First-principles data

Crystal, Symmetry, System, Theory, Result, experimental value
cubic perovskite BaMoO3, Pm-3m, at 6 GPa, DFT (PBEsol), lattice parameter a 3.973 Å; crystal density 7.446 g/cm3; mean nearest-neighbour (NN) spacing 2.151 Å; smallest first-neighbour distance of barium 2.810 Å; longest Ba bond length in the first coordination shell 2.810 Å; volumetric strain -2.812 %, "BaMoO3 (cubic perovskite, Pm-3m) at ambient pressure: density = 7.08 g/cm³ (theoretical density); BaMoO3 (perovskite type, Pm-3m) at ambient pressure: a = 4.04 Å"
ordered PtGe0.5Si0.5, "Pm, #6", under 4 GPa, DFT (PBEsol), lattice parameter a 5.647 Å; unit-cell parameter b 3.608 Å; length of lattice vector c 11.95 Å; crystal density 13.39 g/cm3; mean nearest-neighbour (NN) spacing 2.441 Å; smallest first-neighbour distance of platinum 2.395 Å, -
hexagonal BaCoO3, -, -, DFT (PBEsol), lattice parameter a 5.626 Å; length of lattice vector c 4.703 Å; crystal density 6.293 g/cm3; mean nearest-neighbour (NN) spacing 2.057 Å, "a = 5.645, c = 4.752 Å (powder), density = 6.1 g/cm³ (BaNiO3 type)"
Ge2HfO8Zr, "I-4, #82", (001) in-plane biaxial strain of -4.5%, DFT (PBE), lattice parameter a 4.679 Å; length of lattice vector c 11.13 Å; crystal density 7.399 g/cm3; mean nearest-neighbour (NN) spacing 1.812 Å; smallest first-neighbour distance of zirconium 2.076 Å; longest Zr bond length in the first coordination shell 2.328 Å, -
HfSSe3Zr, "P3m1, #156", (0001) in-plane biaxial strain of +1.5%, PBE+D3(BJ), lattice parameter a 3.756 Å; length of lattice vector c 11.88 Å; crystal density 6.161 g/cm3; mean nearest-neighbour (NN) spacing 2.644 Å; smallest first-neighbour distance of hafnium 2.675 Å; longest Hf bond length in the first coordination shell 2.675 Å, -
ordered Ge0.5Si2.5N4, "I-4, #82", under 8 GPa, DFT (PBEsol), lattice parameter a 6.436 Å; length of lattice vector c 6.483 Å; crystal density 4.021 g/cm3; mean nearest-neighbour (NN) spacing 1.734 Å; smallest first-neighbour distance of germanium 1.817 Å; longest Ge bond length in the first coordination shell 1.817 Å, -
MoW2, "P-3m1, #164", (0001) in-plane biaxial strain of +1.5%, DFT (PBEsol), lattice parameter a 4.517 Å; length of lattice vector c 2.692 Å; crystal density 16.18 g/cm3; mean nearest-neighbour (NN) spacing 2.692 Å; smallest first-neighbour distance of molybdenum 2.692 Å; longest Mo bond length in the first coordination shell 2.756 Å, -
As2Nb3P2Ta, "Pmm2, #25", +1.2% axial strain in the [001] direction, DFT (r2SCAN), lattice parameter a 3.369 Å; unit-cell parameter b 3.396 Å; length of lattice vector c 11.74 Å; crystal density 8.299 g/cm3; mean nearest-neighbour (NN) spacing 2.562 Å; smallest first-neighbour distance of tantalum 2.531 Å, -
CoP2Zr, "P4/nmm, #129", +2% axial strain in the [001] direction, DFT (PBE), lattice parameter a 3.578 Å; length of lattice vector c 9.091 Å; crystal density 6.053 g/cm3; mean nearest-neighbour (NN) spacing 2.443 Å; smallest first-neighbour distance of phosphorus 2.243 Å; longest P bond length in the first coordination shell 2.761 Å, -
HfN, "P63/mmc, #194", -0.8% axial strain in the [0001] direction, DFT (PBE), lattice parameter a 3.154 Å; length of lattice vector c 5.396 Å; crystal density 13.75 g/cm3; mean nearest-neighbour (NN) spacing 2.266 Å; smallest first-neighbour distance of hafnium 2.266 Å; longest Hf bond length in the first coordination shell 2.266 Å, "unstrained HfN (cubic, Fm-3m): density = 13.9 g/cm³"
Ti2VPtSi4, Pm, at 4 GPa, DFT (PBEsol), lattice parameter a 4.662 Å; unit-cell parameter b 3.623 Å; length of lattice vector c 6.681 Å; crystal density 6.762 g/cm3; mean nearest-neighbour (NN) spacing 2.438 Å, -
Cu3In2Ni3, "R3m, #160", under 3 GPa, DFT (r2SCAN), lattice parameter a 4.180 Å; length of lattice vector c 20.55 Å; crystal density 9.550 g/cm3; mean nearest-neighbour (NN) spacing 2.542 Å; mean radius of the first coordination shell around the indium site 2.672 Å, -